Simulation summary

AlAs2B (space group No. 38) was studied in PBE+D3(BJ), where its computed band gap equals 0.00 eV. Within DFT (r2SCAN), ordered Sn0.25Si0.75 (space group No. 156) (P = 1.5 GPa) is found to have a volume of 22.9 Å³/atom. Within DFT-PBEsol, Co3Rh (space group No. 187) is found to have a net moment of 1.38 μB/atom. Co3LaSi2 (space group No. 191) was studied in DFT-PBE, where its volume equals 14.6 Å³/atom. Within DFT (LDA), B2GaN2P (space group No. 156) is found to have a hole mass (harmonic mean over directions) of 0.377 m_e. Within DFT-PBE, TbMn2OsB4 (space group Cmcm) is found to have a lattice constant a of 3.031 Å, a lattice constant b of 11.38 Å and a lattice constant c of 9.664 Å. AgInLa2Sb4 (space group No. 115) (P = 3 GPa) was studied in DFT-PBEsol, where its computed band gap equals 0.00 eV. Within DFT-PBEsol, AlMn3 (space group No. 139) is found to have a density of states within about 0.2 eV of the Fermi level of 0.953 states/eV per atom, a mean Fermi velocity of 2.581 10⁵ m/s, a spin polarisation near the Fermi level of -48.45 % and a largest spin moment on one atom of 2.451 μB. rocksalt FRb (space group No. 225) was studied in PBE+SOC, where its volume equals 23.4 Å³/atom. As measured, FRb (Fm-3m) has a volume of 22.43 Å³/atom (diffraction). Mg3P2 (space group No. 164) was studied in PBEsol+D3(BJ), where its hole mass (harmonic mean over directions) equals 0.306 m_e. GeO6Zr2 (space group No. 21) was studied in MACE-MPA-0 (machine-learned potential), where its volume equals 23.1 Å³/atom. SnS2 (space group Fd-3m) was studied in PBE+D3(BJ), where its volume equals 23.1 Å³/atom. A sheet of Sn4Se3S3Te2 was studied in PBE+D3(BJ), where its density of states within about 0.2 eV of the Fermi level equals 0.227 states/eV per atom. Al3AsP2 (space group No. 156) (-0.5% uniaxial strain parallel to [0001]) was studied in GFN1-xTB (tight binding), where its energy relative to the unstrained cell equals 0.208 meV/atom and its uniaxial stress, positive in tension equals -0.621 GPa. Within MACE-MPA-0 (machine-learned potential), O6PbSr2Ti (space group No. 123) is found to have an energy of formation of -2.49 eV/atom. Within PBE+D3(BJ), Cd2AsCl (space group P3m1) (at 6 GPa) (remark: without LO-TO splitting) is found to have a top optical phonon of 238 cm-1. rocksalt PbTe ((001) plane strained biaxially by +0.5%) was studied in DFT-PBE, where its volume equals 35.7 Å³/atom. In experiments on unstrained PbTe (Fm-3m), the volume is 33.60 Å³/atom (diffraction). Within rev-vdW-DF2, ordered Sn0.25Ge0.75I2 (space group No. 187) is found to have an energy of formation of -0.56 eV/atom. Within PET-MAD-S 1.6 (machine-learned potential), W2Hf3C5 (space group I-4m2) is found to have an energy of formation of -0.16 eV/atom. Within optB88-vdW, a nanosheet of SSeZr (ε_biax = +3% in plane) (remark: doubtful) is found to have an ionization energy of 6.24 eV. YScAlN3 (space group P3m1) was studied in r2SCAN+D3(BJ), where its bulk modulus equals 210 GPa. LiPSe2 (space group No. 9) ((100) plane strained biaxially by +2.4%) was studied in DFT-PBE, where its longest distance from P to its first shell of neighbours equals 2.377 Å and its strain normal to the (100) plane equals -0.768 %. face-centered cubic Pd was studied in DFT-PBE, where its bulk modulus equals 169 GPa. Measurements on Pd (Fm-3m) find a bulk modulus of 181 GPa (fcc). SnTe2Zn (space group No. 187) was studied in rev-vdW-DF2, where its energy of formation equals -0.14 eV/atom. In5GaP2Sb4 (space group Cm) was studied in PET-MAD-S 1.6+D3(BJ) (machine-learned potential), where its elastic Debye temperature equals 223.7 K. SiTi (space group No. 225) was studied in DFT-PBE (remark: doubtful: it includes the strain energy of another functional's geometry), where its energy of formation equals -0.44 eV/atom. Measurements on SiTi (Pnma) find a formation enthalpy of -159 kJ/mol. Al5As6B (space group No. 25) was studied in DFT-PBEsol, where its volume equals 21.2 Å³/atom. ordered MoS1.5Se0.25Te0.25 (space group No. 6) (P = 8 GPa) was studied in HSE06@PBE, where its computed band gap equals 0.60 eV. Within PBE0@PBE, LiNaNbS6Sb (space group No. 146) is found to have a computed band gap of 2.02 eV. Within DFT-PBE, HfO6PbSr2 (space group No. 123) is found to have a volume of 14.9 Å³/atom. Within DFT-PBE, Na3BiO4 (space group Cmmm) (remark: doubtful: the result may have an error that comes from the set-up or the analysis) is found to have a lowest optical phonon at the zone centre (negative if imaginary) of -278.4 cm⁻¹. Co3Ru (space group No. 187) was studied in WC, where its net moment equals 1.14 μB/atom.